DFT results

Formula; Symmetry; System; Functional; Remark; Calculated band gap [eV]; expt.
RhCo7; Fm-3m; +4.5% biaxial strain in the (001) plane; PBEsol+DMFT; -; 0.0; -
ordered Si₀.₅Sn₀.₅; F4̄3m; +1.5% (111) biaxial strain; SCAN0; -; 1.5; -
Rh₂₁CoPt₂ intermetallic; Immm; -; PBEsol; -; 0.0; -
ordered Mg₀.₂₅Zn₀.₇₅S₀.₅Se₀.₅; R3m; -; PBE0; -; 3.5; -
C₆H₄ClN₃; P1̄; at 0.5 gigapascals; LDA; -; 2.7; -
lead copper tungsten oxide Pb₂CuWO₆; Fm3̄m; at the lattice parameters of Pb₂MnWO₆; TASK; -; 0.0; -
Li4NCl; R-3m; +3% biaxial strain in the (10-10) plane; PBEsol; -; 1.7; -
scandium silver selenide ScAgSe₂; C2/m; -; GW (G0W0 from r2SCAN); -; 2.4; -
FePd₈Cu₂ intermetallic; C2/m; +2% (001) biaxial strain; HISS; -; 0.0; -
PdCo₂PtSn₂ intermetallic; P3m1; at the lattice parameters of PdCo₂PtGe₂; PBEsol+SOC; -; 0.0; -
FeIr2Al4; I4/mmm; on the lattice of FeCo2Al4; PBEsol+SOC; -; 0.0; -
lead magnesium fluoride PbMgF₄; Cmcm; at the lattice parameters of BaMgF₄; B1WC; -; 6.5; -
Mg6Cd2Zn4Te3S9; Pm; -; r2SCAN; -; 0.9; -
In4NP3; P3m1; -; M06-SX; -; 0.0; -
calcium rhodium arsenide CaRhAs; P4₂/mmc; -; PBEsol; -; 0.0; -
C₃₆H₃₀O₆; P1̄; -; LDA; -; 1.2; -
Pb₃SSeTe; C2/m; -2.4% (100) biaxial strain; HSE06; -; 0.5; -
beryllium zinc tin arsenide BeZnSn₂As₄; I4̄; -; HSE12s; -; 1.2; -
Ba4SbTe2Br; I4/mmm; -; PBEsol0; -; 1.8; -
MgBi2N; P63/mmc; -; HSE06; -; 0.0; -
HCl; Pnma; -; HSE06+D3; -; 7.3; -
NbGe2; I4/mmm; +1.5% biaxial strain in the (001) plane, other dimensions held; vdW-DF2; -; 0.0; unstrained NbGe2 (P6222): band gap = 0 eV (a metal, no gap)
Ac₂Cl₂SeTe; P3̄m1; -; r2SCAN; -; 1.4; -
barium bismuth hafnium oxide BaBi₂HfO₆; R3; -; r2SCANh; -; 4.0; -
Fe₈Pd₃Pt₂Ni₃ intermetallic; Amm2; -; PBEsol; -; 0.0; -
ordered Sn₀.₅Ge₀.₅S; R3̄m; -; LDA; -; 0.0; -
mercury gallium chloride HgGaCl₄; P1̄; at 4 gigapascals; evGW@r2SCAN; -; 5.3; -
calcium silver oxide CaAg₂O₄; I4₁/a; -; r2SCANh; -; 2.1; -
C18H10Cl2O2S2; P-1; at 2 GPa; r2SCAN50; -; 4.2; C18H10Cl2O2S2 (P-1) at ambient pressure: optical gap = 2.08 eV (295 K, optical spectroscopy)
C₂₆H₂₀N₂O₄Te₄; C2/c; -; HSE06+D3(BJ); -; 1.2; -
gadolinium yttrium aluminum oxide GdY₃Al₄O₁₂; Pm; -; HISS; -; 8.2; -
Pu₂Ni intermetallic; P6̄2m; -; PBEsol; not the ground state; 0.0; -